Calculations on rhombohedral Na7Zn2Te [R3m] with DFT (PBE) yield a formation energy of -0.23 eV/atom.
With DFT (PBE), we obtain for Li7Mn5As6 [C222] a formation energy of -0.44 eV/atom.
Calculations on hexagonal NaBaAs [P63/mmc] with HSEsol yield a formation energy of -0.95 eV/atom.
Calculations on laflammeite (Pd3Pb2S2) with r2SCAN meta-GGA yield a formation energy of -0.48 eV/atom.
Calculations on tetragonal KAg2F4 [I4/mmm] with r2SCAN+rVV10 yield a formation energy of -1.73 eV/atom.
Calculations on hexagonal ReTc2C [P-6m2] with r2SCAN meta-GGA yield a formation energy of -0.06 eV/atom.
Calculations on rhombohedral KFe3F7 [R-3] with r2SCAN+U+rVV10 yield a formation energy of -2.56 eV/atom.
With r2SCAN meta-GGA, we obtain for monoclinic LiYW2O8 (lithium yttrium tungstate) [P2/c] a formation energy of -2.75 eV/atom.
Calculations on cubic LaAgPb [F-43m] with DFT (PBE) yield a formation energy of -0.47 eV/atom.
Calculations on orthorhombic Cs2AgCuBr6 [Cmmm] with HSEsol yield a formation energy of -1.01 eV/atom.
With r2SCAN meta-GGA, we obtain for orthorhombic CoOsBe [Imma] a formation energy of -0.09 eV/atom.
Calculations on RbZnBi [P63/mmc] with r2SCAN meta-GGA yield a formation energy of -0.38 eV/atom.
With r2SCAN meta-GGA, we obtain for monoclinic SrScCl5 [C2/c] a formation energy of -2.56 eV/atom.
Calculations on tetragonal Rb3NiO4 [I-42m] with r2SCAN meta-GGA yield a formation energy of -1.08 eV/atom.
Calculations on orthorhombic LuOCl (lutetium oxychloride) [Pmmn] with rev-vdW-DF2 yield a formation energy of -3.17 eV/atom. Experiment gives LuOCl (R-3m) a formation enthalpy of -987.3 kJ/mol (solution calorimetry in 1.000 N HCl).
Calculations on monoclinic BaMoRe2As3 [Pm] with DFT (PBE) yield a formation energy of -0.48 eV/atom.